First-principles data

beta-NaN3 was studied in GGA-PBEsol, where its lattice constant a equals 3.643 Å, its lattice constant c equals 15.28 Å, its density equals 1.843 g/cm³ and its mean distance to the nearest neighbour equals 1.513 Å. Measurements on it find a = 3.646, c = 15.223 Å (diffraction) and a density of 1.846 g/cm³ (hexagonal, 293 K).
MoRhAl2 in P4/mmm was studied in GGA-PBE, where its volume equals 14.5 Å³ per atom.
antifluorite Li2O (at 9 GPa) was studied in GW (G0W0@LDA), where its computed smallest direct gap equals 9.048 eV.
Within r²SCAN+rVV10, tetragonal TiH2 (at 9 GPa) (remark: doubtful) is found to have a mean Fermi velocity of 3.087 10⁵ m/s.
Within r²SCAN, trigonal Hf2TaC3 in P-3m1 (remark: without LO-TO splitting) is found to have a highest zone-center phonon frequency of 661 cm⁻¹.
trigonal B2NP in P3m1 (biaxially strained by +1.5% in the (0001) plane) was studied in GFN1-xTB (tight binding), where its volume equals 9.2 Å³ per atom.
Within GGA-PBEsol, rhombohedral InBAs2 in R3m is found to have a density of 5.602 g/cm³, a mean distance to the nearest neighbour of 2.224 Å, a lattice constant a of 3.799 Å, a lattice constant c of 19.60 Å and a mean distance from the In site to its 4 nearest neighbours of 2.550 Å.
Within MS2, hexagonal Au2AgSn in P-6m2 is found to have a computed band gap of 0.00 eV.
Within LDA, hexagonal TaP2 in P6/mmm is found to have a volume of 14.2 Å³ per atom.
tetragonal Ta2RuPt in I4/mmm was studied in AM05, where its volume equals 15.6 Å³ per atom.
bcc Li was studied in r²SCAN, where its density of states within about 0.2 eV of the Fermi level equals 0.437 states/eV per atom, its mean Fermi velocity equals 9.320 10⁵ m/s, its Drude plasma energy (mean over directions) equals 6.956 eV and its resistivity times mean free path, ρλ (mean over directions) equals 9.684 10⁻¹⁶ Ω m². Experimentally, it has a plasma energy of 6.4 eV (Drude fit to optical data).
rhombohedral AgInSn in R3m was studied in PET-MAD-S 1.6 (machine-learned potential), where its formation energy equals 0.12 eV per atom.